r2SCAN run on Y3Sc2Al3O12 (space group Ia-3d) finished: atomic volume = 11.7 Å³ per atom; vs experimental value: volume 11.55 Å³/atom (diffraction)
r2SCAN+D3 run on NiAs-type PtSn (space group P63/mmc) finished: atomic volume = 20.0 Å³ per atom; vs experimental value: volume 19.78 Å³/atom (diffraction)
OFR2 run on SnP2S6 (space group R3) finished: atomic volume = 23.1 Å³ per atom
B3LYP run on hafnium indium carbide MAX phase finished: atomic volume = 18.1 Å³ per atom
r2SCAN+D3 run on BaFe₂Se₃ (space group Pnma, orthorhombic) finished: atomic volume = 24.8 Å³ per atom; vs experimental value: volume 25.21 Å³/atom (300 K, diffraction)
PBE0 run on beryllium dibromide (space group Ibam, orthorhombic) finished: atomic volume = 35.4 Å³ per atom; vs experimental value: volume 26.77 Å³/atom (diffraction)
revPBE+D3 run on chromium monosilicide (space group P2₁3, cubic) finished: atomic volume = 11.5 Å³ per atom; vs experimental value: volume 12.33 Å³/atom (diffraction)
revTPSS run on CrB-type PrNi finished: atomic volume = 21.5 Å³ per atom; vs experimental value: volume 22.06 Å³/atom (diffraction)
r2SCAN run on Bi₁₂TiO₂₀ (space group I23, cubic) finished: atomic volume = 16.2 Å³ per atom; vs experimental value: volume 16.09 Å³/atom (293 K, diffraction)
r2SCAN+D4 run on C15 HfZn2 (space group Fd-3m) finished: atomic volume = 16.0 Å³ per atom; vs experimental value: volume 16.34 Å³/atom (diffraction)
rVV10 run on antimonic oxide (space group C2/c, monoclinic) finished: atomic volume = 12.2 Å³ per atom; vs experimental value: volume 11.37 Å³/atom (diffraction)
vdW-DF3-opt2 run on α-NaVO3 (space group C2/c) finished: atomic volume = 13.9 Å³ per atom; vs experimental value: NaVO3 (Cc): volume 13.74 Å³/atom (diffraction)
revPBE run on C15 ZrV₂ finished: atomic volume = 16.9 Å³ per atom; vs experimental value: volume 17.01 Å³/atom (diffraction)
AM05 run on CsCl-type iron monoaluminide finished: atomic volume = 11.5 Å³ per atom; vs experimental value: volume 12.32 Å³/atom (diffraction)
RPBE run on Heusler Co₂VGa finished: atomic volume = 12.3 Å³ per atom; vs experimental value: volume 12.08 Å³/atom (diffraction)
SCAN run on AlB2-type manganese diboride finished: atomic volume = 7.8 Å³ per atom; vs experimental value: volume 7.92 Å³/atom (diffraction)